VW3S4Se4 (Imm2) was studied in rVV10, where its mean atomic volume equals 20 Å³ per atom.
Within PBEsol, intermetallic Ta3W2Nb3 (Imm2, No. 44) is found to have a mean atomic volume of 17 Å³ per atom.
Within r2SCAN, Si (P43212) is found to have a mean atomic volume of 18 Å³ per atom. Measurements on Si (Fd-3m) find a volume of 20.02 Å³/atom (298 K, diffraction).
Within rev-vdW-DF2, C2HgN2 (I-42d, No. 122) (under 4 GPa pressure) is found to have a mean atomic volume of 17 Å³ per atom. In experiments on C2HgN2 (I-42d) at ambient pressure, the volume is 20.90 Å³/atom (diffraction).